First-principles data

Ga2In4N3As3 (Cm) | DFT (PBEsol) | enthalpy of formation: 0.01 eV/atom
Si6GeC5 (P31m), biaxially strained by +1% in the (0001) plane | DFT (PBE) | unit-cell parameter a: 5.653 angstrom | unit-cell edge length c: 5.304 angstrom | ρ: 3.408 g/cm³ | average nearest-neighbor distance: 1.960 angstrom | shortest center-to-vertex distance in the Ge coordination polyhedron: 2.289 angstrom | largest Ge–ligand distance in the first coordination shell: 2.294 angstrom
Zn2Cd3Mg3O8 (Pmm2), biaxially strained by +3% in the (001) plane | MACE-MPA-0 (machine-learned potential) | volume per atom: 11.7 Å^3/atom
Cu5W (P6322), at 3 gigapascals | DFT (PBE) | DOS near EF (about ±0.4 eV): 0.677 states/eV per atom
Al4PAsSb2 (Cm), +1% biaxial strain in the (100) plane | HSE06@PBE | calculated energy gap: 1.00 eV
PbMgCa2Ge2 (P-4m2), biaxially strained by -2.4% in the (110) plane | DFT (PBE) | volume per atom: 27.9 Å^3/atom
NaLi3H8N4 (C2) | DFT (PBEsol) | unit-cell parameter a: 7.320 angstrom | unit cell dimension b: 10.43 angstrom | unit-cell edge length c: 4.888 angstrom | ρ: 1.268 g/cm³ | average nearest-neighbor distance: 1.310 angstrom | cell angle beta (conventional cell): 130.8 deg
Ag3Au3Sb2 (P-6m2) | DFT (PBEsol) | DOS near EF (about ±0.2 eV): 0.286 states/eV per atom
2H graphite (C), biaxially strained by +0.5% in the (0001) plane | GFN1-xTB (tight binding) | volume per atom: 8.6 Å^3/atom; vs measured: unstrained C (P63/mmc): volume = 8.82 Å³/atom (diffraction)
ZrHf5N6 (P-6m2), biaxially strained by -1.2% in the (11-20) plane | MACE-MPA-0 (machine-learned potential) | strain energy Es: 6.001 meV per atom | half-trace of the in-plane stress tensor (compression negative): -6.962 GPa
In2B3Al3N8 (Pm) | DFT (PBE) | hole effective mass (harmonic mean over directions): 0.723 m_e
AgCo2Ir (P4/mmm) | DFT (PBEsol) | total magnetic moment per atom: 1.13 μB/atom
Al3Ga4As7 (R3m), R3m ordered phase, 43% dissimilar pairs | LAK (remark: doubtful: it includes the strain energy of another functional's geometry) | energy relative to the R3m ordering with 14% unlike pairs: 0.844 meV per atom
GeHf3O8 (Cmcm) | DFT (PBE) | volume per atom: 12.0 Å^3/atom
Al4Se3S (P3m1), fixed Ga4Se3S cell | HSE06@PBE | calculated minimum direct energy gap: 2.652 eV
Ge3Si (P3m1), biaxially strained by -1.5% in the (0001) plane | revPBE | calculated minimum direct energy gap: 0.420 eV
NaCs5Se3 (P-62m), fixed Rb5NaSe3 cell | DFT (r2SCAN) | calculated energy gap: 1.73 eV
Sr2ZrTiO6 (P4/mmm) | DFT (r2SCAN) | volume per atom: 13.2 Å^3/atom
Nb5HfCN5 (P3m1) | DFT-LDA (remark: doubtful: it includes the strain energy of another functional's geometry) | enthalpy of formation: -1.59 eV/atom
Hf2SnSiO8 (I-4m2), -1.5% biaxial strain in the (001) plane | DFT-LDA | calculated minimum direct energy gap: 3.491 eV
MoZrN2 (P-3m1), +2% strain applied along the [0001] axis | PET-OMat-S (machine-learned potential) | strain energy Es: 4.691 meV per atom | uniaxial stress σ (positive in tension): 7.520 GPa
SnGa2Co6Mn3 (P-3m1) | DFT-LDA | total magnetic moment per atom: 1.09 μB/atom
zinc-blende GaSb, -1.6% strain applied along the [001] axis | DFT (PBEsol) (remark: without LO-TO splitting) | highest-frequency Γ mode without LO–TO splitting: 225 cm⁻¹; vs measured: unstrained GaSb (zinc blende, F-43m): highest zone-centre phonon = 225.6 cm⁻¹ (Raman scattering)
Zr2Hf3N5 (R-3m), biaxially strained by -1.5% in the (0001) plane | MACE-MPA-0 (machine-learned potential) | volume per atom: 11.7 Å^3/atom
SnCdSi2O7 (C2) | DFT-LDA | calculated minimum direct energy gap: 2.572 eV
AlNi4Ce (Cmmm), fixed CeNi4Si cell | DFT (PBE) (remark: doubtful) | DOS near EF (about ±0.2 eV): 0.984 states/eV per atom
MoReTe4 (Pm) | r2SCAN+rVV10+SOC | DOS near EF (about ±0.4 eV): 0.436 states/eV per atom
Al5P2As2Sb (R3m) | GFN1-xTB (tight binding) (remark: without LO-TO splitting) | highest-frequency Γ mode without LO–TO splitting: 460 cm⁻¹
ZnGeAs2 (P-4m2) | DFT-LDA | VRH shear modulus G: 37.87 GPa | E_VRH: 96.65 GPa | ΔE relative to I-42d: 28.52 meV per atom | Poisson's ratio from the Hill-averaged bulk and shear moduli: 0.276 | longitudinal wave velocity of the polycrystalline aggregate: 4.729 km s⁻¹ | transverse acoustic velocity vT in polycrystalline form: 2.630 km s⁻¹; vs measured: ZnGeAs2 (I-42d): transverse speed of sound = 2.73 km/s
SnAgKF6 (F-43m) | DFT (PBE) | electron band mass: 0.52 m_e
Pt2SSeTe2 (Pm) | DFT-LDA | DOS near EF (about ±0.2 eV): 0.332 states/eV per atom
Fe3PtCo3W (P-4m2) | DFT (PBEsol) | enthalpy of formation: -0.02 eV/atom